trigonal CO$_2$ (space group P3$_1$21), external pressure of 4 GPa by PBEsol -> mass density 3.466 g/cc, nearest-neighbor distance averaged over all atoms 1.389 angstrom, minimum pair distance r$_{min}$ around C sites 1.389 angstrom; vs lab value: CO2 (dry ice, Pa-3) at ambient pressure: density = 1.56 g/cm³
trigonal Tl$_2$LiInCl$_6$ (space group P$\bar{3}$m1), external pressure of 2 GPa by PET-OMat-S (machine-learned potential) -> volume per atom 25.3 Å3/atom
monoclinic GaAl$_2$B$_3$N$_6$ (space group Cm), +1.5% strain applied along the [010] axis by vdW-DF-C09 -> CBM effective mass 0.56 m_0
Co2NiSi6 (space group P-3m1), -1.5% biaxial strain in the (0001) plane, other dimensions held by PBEsol -> DOS near E$_F$ (about ±0.2 eV) 0.209 states/eV per atom, elastic strain energy 8.510 meV atom⁻¹, direction-averaged in-plane stress σ$_{ip}$ (positive for tension) -7.482 GPa
orthorhombic Ag$_2$Cu$_2$OS (space group Cmm2), -1% strain applied along the [100] axis by PBE -> length of lattice vector a 6.237 angstrom, length of lattice vector b 7.717 angstrom, unit-cell edge length c 4.761 angstrom, mass density 5.665 g/cc, nearest-neighbor distance averaged over all atoms 1.990 angstrom, min. S–1NN distance 2.119 angstrom
tetragonal BTaO$_4$ (space group I4$_1$/amd) by SevenNet-l3i5 (machine-learned potential) (remark: without LO-TO splitting) -> ω$_{max}$(Γ) 952 cm^-1
Ta5NbSb2 (space group P-4m2) by LAK -> volume per atom 19.1 Å3/atom
monoclinic Hf$_2$ZrGeO$_8$ (space group P2/m), -1% equibiaxial strain in (001) by r²SCAN -> longest Zr–X distance (X = first-shell neighbor) 2.117 angstrom, perpendicular strain ε$_⊥$ along the (001) normal 1.195 %
trigonal Al$_4$TaC$_4$ (space group P$\bar{3}$m1) by RPBE -> DOS near E$_F$ (about ±0.4 eV) 0.112 states/eV per atom
trigonal ordered W$_{0.75}$Mo$_{0.25}$S$_{0.5}$Se$_{1.5}$ (space group P3m1), -1.2% strain applied along the [11$\bar{2}$0] axis by PET-OMat-S+D3(BJ) (machine-learned potential) -> elastic strain energy 1.655 meV atom⁻¹, uniaxial stress (+ tensile, − compressive) -2.312 GPa
orthorhombic ordered Hf$_{0.25}$Zr$_{0.5}$Ti$_{0.25}$O$_2$ (space group C222), -2% equibiaxial strain in (001) by LDA -> volume per atom 12.9 Å3/atom
ScPb2NbO6 (space group P4/mmm) by PBEsol -> formation energy from the elements -2.32 eV/atom
monoclinic TaW$_5$N$_6$ (space group Pm), -0.8% equibiaxial strain in (001) by optB88-vdW -> DOS near E$_F$ (about ±0.4 eV) 0.453 states/eV per atom
SnTeSe, sheet by PBE -> formation energy from the elements -0.20 eV/atom
Rb2MoO4 (space group C2/m) by PBE -> calculated band gap E$_g$ 4.38 eV
ZrNF (space group F-43m) by HSE06@PBE -> calculated band gap E$_g$ 4.93 eV
orthorhombic ordered SrHf$_{0.5}$Ti$_{0.5}$O$_3$ (space group Amm2), +2.4% shear, axes [001] and [100] by PET-MAD-S 1.6 (machine-learned potential) -> elastic strain energy 1.939 meV atom⁻¹, shear stress component 1.961 GPa
HfTi3Se5O3 (space group Pmm2) by PBEsol -> formation energy from the elements -1.72 eV/atom
tetragonal Zn$_3$SeTe$_2$ (space group I$\bar{4}$m2) by PBEsol -> c$_{13}$ 43.82 GPa, c$_{33}$ 73.23 GPa, c$_{44}$ 33.40 GPa, VRH Poisson's ratio 0.301, speed of sound (longitudinal, polycrystalline) 3.954 km s⁻¹, shear sound speed (polycrystalline) 2.110 km s⁻¹
trigonal HfSiC$_2$ (space group P3m1), -1.5% equibiaxial strain in (11$\bar{2}$0) by optB88-vdW -> calculated direct band gap 0.990 eV
tetragonal ordered LiCuSe$_{0.5}$Te$_{0.5}$ (space group P4mm) by PET-OMAD-S (machine-learned potential) -> wavenumber of the lowest-lying optical phonon at the Brillouin zone centre (negative if imaginary) 41.69 cm^-1
tetragonal CaHgBiF (space group P4/nmm) by r²SCAN -> DOS near E$_F$ (about ±0.2 eV) 0.136 states/eV per atom
monoclinic SiO$_2$ (space group C2/c), -0.75% equibiaxial strain in (001) by HSE06 -> calculated direct band gap 7.375 eV; vs lab value: unstrained SiO2 (P42/mnm): optical gap = 8.75 eV (single crystal, 290 K, optical absorption threshold)
orthorhombic ordered SnZr$_{0.5}$Ti$_{0.5}$O$_3$ (space group Amm2) by PBE -> length of lattice vector a 3.934 angstrom, length of lattice vector b 7.882 angstrom, unit-cell edge length c 9.389 angstrom, mass density 5.389 g/cc, nearest-neighbor distance averaged over all atoms 2.000 angstrom, minimum pair distance r$_{min}$ around Sn sites 2.321 angstrom